Simulation summary

At the r2SCAN+D3(BJ)-ATM level, the (11-20) surface of CaHfO3 (R-3) (8.3 Å film) shows a computed E_gap of 4.41 eV.
At the TASK level, LiO (lithium oxide) (C2/m, no. 12) shows a computed E_gap of 3.94 eV. In the lab, LiO (P63/mmc) shows an optical gap of 3.0 eV (powder, 295 K, UV/Vis diffuse reflectance).
According to DFT-PBEsol, the (110) face of LiAlO2 (lithium aluminum oxide) (I4_1/amd, no. 141) (9.6 Å thick film) has a computed E_gap of 3.62 eV.
According to DFT-PBEsol, a FeSSe(001) slab (P2_13, no. 198) (5.5 Å thick film) has a computed E_gap of 0.25 eV.
According to hybrid DFT (HSE06), the Mg-Ir-Rh compound Mg4IrRh3 (R-3m, no. 166) has a computed E_gap of 0.00 eV.
At the DFT (LDA) level, Ga (Cmcm) shows a computed E_gap of 0.00 eV. As measured, Ga (Cmce) has a band gap of 0 eV (a metal, no gap).
At the hybrid DFT (HSE06) level, the (11-20) face of MgBeZn2Te4 (magnesium beryllium zinc telluride) (P3m1, no. 156) (8.5 Å thick film) shows a computed E_gap of 3.19 eV.
At the HSE12s level, a half-Heusler AsIrZr(110) slab (17.2 Å thick film) shows a computed E_gap of 0.36 eV.
According to DFT-PBEsol, the (010) surface of PdAuAg4 (C2/m) (6.1 Å film) has a computed E_gap of 0.00 eV.
According to hybrid DFT (HSE06), the (100) face of V2PtSi2 (vanadium platinum silicide) (P4/mbm, no. 127) (6.2 Å thick film) has a computed E_gap of 0.00 eV.
At the TPSS level, AlAs2In2P (I-4m2, no. 119) shows a computed E_gap of 0.81 eV.
According to HSE12s, the (001) face of Ce-Ru-Sn compound CeRuSn (C2/m, no. 12) (19.2 Å thick film) has a computed E_gap of 0.00 eV.
According to hybrid DFT (HSE06), the (11-20) face of KZn4P3 (potassium zinc phosphide) (R-3m, no. 166) (10.0 Å thick film) has a computed E_gap of 1.48 eV.
According to hybrid DFT (HSE06), the (100) face of Cs2MgSnTe4 (cesium magnesium tin telluride) (I-42m, no. 121) (9.0 Å thick film) has a computed E_gap of 2.42 eV.
At the hybrid DFT (HSE06) level, a thin (101)-oriented layer of Ta3B2 (tantalum boride) (with a thickness of about 9 Å) shows a computed E_gap of 0.00 eV.
At the DFT-PBEsol level, the Mg-Hf compound Mg3Hf2 (R-3m, no. 166) shows a computed E_gap of 0.00 eV.